Simulation summary

compound & space group & case & theory & result & measured \\
\hline
Ti2CS & P63/mmc & - & PBE+D3 & lattice constant a 3.163 Å; lattice constant c 11.133 Å & a = 3.209, c = 11.21 Å (Ti4C2S2 type, 298 K) \\
Fe2P-type Pt₂Ge & - & - & r2SCAN0 & lattice constant a 6.649 Å; lattice constant c 3.547 Å & a = 6.68, c = 3.53 Å (Fe2P type) \\
hexagonal Zr₅Ge₃ & P6₃/mcm, No. 193 & - & r²SCAN & lattice constant a 8.081 Å; lattice constant c 5.617 Å & a = 7.993, c = 5.597 Å (Mn5Si3 type) \\
monoclinic Ta₂Ba₃Se₉ & P2₁/c, No. 14 & geometry optimized at the r²SCAN+rVV10 level & PBEsol-1/2 & computed band gap 2.0 eV & band gap = 1.6 eV (monoclinic Ba3TM2Se9 type, powder, 298 K, UV-vis diffuse reflectance) \\